First-principles data

rock-salt HfC (Fm-3m), Zr substituting for Hf, 1 in 16 / PET-OMat-S (machine-learned potential) / ΔE_sub: 0.20 eV
alpha-germanium monoselenide, 2D sheet, 4 layers thick / rev-vdW-DF2 / average nearest-neighbor distance ⟨dNN⟩: 2.568 angstrom / height difference Δz between the highest and lowest atoms: 19.16 angstrom / mean layer spacing: 5.520 angstrom
rocksalt strontium monotelluride(110) slab, 9.4 Å thick layer / HSE06+D3(BJ) / computed bandgap: 2.47 eV [expt.: bulk SrTe (Fm-3m): smallest direct gap 3.6 eV (optical spectroscopy)]
trigonal ordered In0.5Al0.5As0.5Sb0.5(11-20) slab (P3m1), 4.3 Å thick layer / PBE (remark: doubtful: it includes the strain energy of another functional's geometry) / specific surface energy: 0.33 J/m²
tetragonal Cu8O3S (P-42m), V_O⁰ defect (site 2 of 2), 24-atom supercell, referenced to the pure elements / PBE (remark: doubtful: it includes the strain energy of another functional's geometry) / defect formation energy: 1.34 eV
YScInN3 (Imm2) / PW91 (remark: doubtful: it includes the strain energy of another functional's geometry) / E_f: -1.32 eV/atom
rhombohedral Bi7Pt4Sb (R3) / vdW-DF-cx (remark: doubtful: it includes the strain energy of another functional's geometry) / E_f: -0.18 eV/atom
tetragonal TaHfBa2O6 (P4/mmm), N_O defect (next to 2 Ta), dopant: N, 3.33% / PBE / density of states within about 0.4 eV of the Fermi energy: 0.170 states/eV per atom
rhombohedral Al3Ag(010) slab (R-3m), 7.2 Å thick layer / PBEsol / density of states within about 0.2 eV of the Fermi energy: 0.303 states/eV per atom
PdAu (R-3m) / EAM (force field) / atomic volume: 15.8 Å³/atom
tetragonal AlIn2P2Sb(100) slab (I4mm), 5.6 Å thick layer / PBE / workfunction: 4.25 eV
delta-AuSn (P63/mmc), (10-10) surface, 3.8 Å film / r2SCAN (remark: doubtful: it includes the strain energy of another functional's geometry) / specific surface energy: 0.51 J/m²
orthorhombic dicobalt phosphide(010) slab, 5.2 Å thick layer / PBEsol / workfunction: 4.96 eV
tetragonal Pt2LaGeSi(100) slab (P4/nmm), 8.7 Å thick layer / PBE / density of states within about 0.2 eV of the Fermi energy: 0.370 states/eV per atom
LiAg2 (P2/m), (001) surface, 13.5 Å film / PBE+D3 / specific surface energy: 1.21 J/m²
MoReS4 (Pm) / SevenNet-0 (machine-learned potential) (remark: doubtful: it includes the strain energy of another functional's geometry) / E_f: -0.61 eV/atom